Simulation summary

YCu₄Al₈ [I4/mmm]
functional: r2SCAN
remark: metallic, and in good metals electrons carry most of the heat
κel at 300 K from the Wiedemann–Franz relation: 54 W/m-K
Pugh's ratio B/G: 1.57
longitudinal speed of sound: 6.64 km/s
transverse speed of sound: 3.90 km/s
Debye velocity: 4.32 km/s
Debye temperature: 522 K
κ_min: 1.3 W/m-K

Mg₂Rh [I4/mmm]
functional: r2SCAN
remark: metallic, and in good metals electrons carry most of the heat
κel at 300 K from the Wiedemann–Franz relation: 120 W/m-K
Pugh's ratio B/G: 1.53
longitudinal speed of sound: 5.20 km/s
transverse speed of sound: 3.08 km/s
Debye velocity: 3.41 km/s
Debye temperature: 395 K
κ_min: 0.96 W/m-K

LaSc₃Al₈ [P3m1]
functional: r2SCAN
remark: metallic, and in good metals electrons carry most of the heat
κel at 300 K from the Wiedemann–Franz relation: 23 W/m-K
Pugh's ratio B/G: 1.37
longitudinal speed of sound: 6.87 km/s
transverse speed of sound: 4.18 km/s
Debye velocity: 4.62 km/s
Debye temperature: 514 K
κ_min: 1.2 W/m-K

GdMnSi [P4/nmm]
functional: r2SCAN
remark: metallic, and in good metals electrons carry most of the heat
electronic thermal conductivity at 300 K from the Wiedemann–Franz law (PBEsol): 7.5 W/m-K
Pugh's ratio B/G: 1.33
longitudinal speed of sound: 4.86 km/s
transverse speed of sound: 2.97 km/s
Debye velocity: 3.28 km/s
Debye temperature: 362 K
κ_min: 0.82 W/m-K

BaPtP [P2₁3]
functional: r2SCAN
remark: metallic, and in good metals electrons carry most of the heat
κel at 300 K from the Wiedemann–Franz relation: 5.4 W/m-K
Pugh's ratio B/G: 2.64
longitudinal speed of sound: 3.94 km/s
transverse speed of sound: 1.98 km/s
Debye velocity: 2.22 km/s
Debye temperature: 230 K
κ_min: 0.53 W/m-K
measured: Debye temperature 227 K (cubic LaIrSi-type, ceramic, calorimetric, heat capacity)

BaCaCuGa [R3m]
functional: r²SCAN+rVV10
remark: metallic, and in good metals electrons carry most of the heat
r²SCAN Wiedemann-Franz electronic thermal conductivity κel at 300 K: 12 W/m-K
Pugh's ratio B/G: 2.33
longitudinal speed of sound: 2.85 km/s
transverse speed of sound: 1.49 km/s
Debye velocity: 1.67 km/s
Debye temperature: 156 K
κ_min: 0.32 W/m-K

L12 MgAl₃
functional: r2SCAN
remark: metallic, and in good metals electrons carry most of the heat
κel at 300 K from the Wiedemann–Franz relation: 190 W/m-K
Pugh's ratio B/G: 1.73
longitudinal speed of sound: 7.25 km/s
transverse speed of sound: 4.14 km/s
Debye velocity: 4.60 km/s
Debye temperature: 530 K
κ_min: 1.3 W/m-K

SrPt3Ag2 [P6/mmm]
functional: r2SCAN
remark: metallic, and in good metals electrons carry most of the heat
electronic thermal conductivity at 300 K from the Wiedemann–Franz law (PBEsol): 48 W/m-K
Pugh's ratio B/G: 2.34
longitudinal speed of sound: 4.05 km/s
transverse speed of sound: 2.11 km/s
Debye velocity: 2.36 km/s
Debye temperature: 261 K
κ_min: 0.63 W/m-K